Computed values

compound, space group, system, functional, remark, V/N [Å³/atom], experiment
B5 Bi2 P2 Sb1, No. 160, -1.2% biaxial strain in the (11-20) plane, PET-OMat-S (machine-learned potential), -, 16, -
Fe2 Ga4 Sc1, No. 139, at 4 GPa, MACE-MPA-0 (machine-learned potential), -, 14, -
Cd3 Hg4 S1 Se6, No. 8, -, Stillinger-Weber (force field), -, 28, -
PbSn2Se3, Immm, -, PET-OMat-S (machine-learned potential), -, 29, -
Sn, No. 63, -, PBEsol, -, 27, "Sn (I41/amd): volume 27.06 Å³/atom (298 K, diffraction)"
Ge1 Pt1, No. 194, -, TPSS, -, 17, Ge1 Pt1 (Pnma): volume 16.14 Å³/atom (diffraction)
Al2 Co1 Ge2, No. 12, -, MACE-MPA-0 (machine-learned potential), -, 16, -
Cu1 Fe1 Ir6, No. 123, -1.2% uniaxial strain along [110], PET-OMat-S (machine-learned potential), -, 14, -
Cu2 Se3 Si1, No. 8, Cm order, PBEsol, -, 21, -
Cu2Si3, P-3m1, -, AM05, -, 14, -
Pb1 Ti5, No. 65, -, MACE-MPA-0 (machine-learned potential), doubtful: it relaxed to a cell whose proportions differ from the given one's by over 8%, 18, -
wurtzite CdS, -, -, LDA, -, 24, volume 25.12 Å³/atom (diffraction)
Co2 Fe1 Hf3, No. 123, -, PET-OMat-S (machine-learned potential), -, 16, -
Cu4ZnCdAl2Te8, Amm2, -1% biaxial strain in the (001) plane, SevenNet-0 (machine-learned potential), -, 29, -
Ba1 K1 P1, No. 216, -, LDA, -, 34, -
4H-ZnSe, -, started as P63mc (form 2), r2SCAN, -, 23, ZnSe (F-43m): volume 22.76 Å³/atom (diffraction)